WC gives tetragonal CoSi2 (cobalt disilicide) (I4/mmm) (remark: doubtful: it includes the strain energy of another functional's geometry) an energy relative to the Cmce structure of 345.9 meV/atom.

DFT (PBEsol) predicts that monoclinic intermetallic Fe3CoPd8 (P2/m) has a net moment of 1.17 μB per atom.

DFT (PBE) predicts that tetragonal strontium hafnium zirconium oxide (Sr2HfZrO6) (P4/mmm) (external pressure of 10 GPa) has a volume of 13.6 Å³ per atom.

DFT-LDA gives rhombohedral In2SeS (R3m) an energy of formation of -0.54 eV per atom.

DFT (PBE) gives tetragonal CoO (cobalt(II) oxide) (P4_2/mmc) a net moment of 0.21 μB per atom.

DFT (PBEsol) gives BaPbSn2O6 (Amm2) (+1% biaxial strain in the (001) plane, other dimensions held) (remark: doubtful) a hole mass (harmonic mean over directions) of 1.438 m_e.

DFT (PBE) gives tetragonal AgLi3Cl3Br (I4mm) (under uniaxial strain of -2% in the [110] direction) a lowest optical phonon at the zone centre (negative if imaginary) of 42.95 cm⁻¹ and a mean electronic relative permittivity of 3.343.

SevenNet-l3i5 (machine-learned potential) predicts that monoclinic copper scandium aluminum oxide (Cu2ScAlO4) (C2/m) has a shear modulus (Hill average) of 53.79 GPa and a Young's modulus (Hill average) of 143.9 GPa.

PET-MAD-S 1.6 (machine-learned potential) predicts that monoclinic Mg4S3Te (Pm) (under uniaxial strain of +1.5% in the [010] direction) has an energy relative to the unstrained cell of 0.899 meV/atom and a uniaxial stress, positive in tension of 0.741 GPa.

DFT (PBEsol) predicts that monoclinic YNbO4 (yttrium niobate) (P2/c) ((010) in-plane biaxial strain of +2%, no out-of-plane cell relaxation) has a static permittivity of 19.1.

DFT (PBE) predicts that TmSb (Fm-3m) has a volume of 30.4 Å³ per atom. Experimentally, it has a volume of 28.14 Å³/atom (diffraction).

MACE-MPA-0 (machine-learned potential) gives beta-lanthanum a volume of 36.8 Å³ per atom. Experiment gives it a volume of 37.03 Å³/atom (diffraction).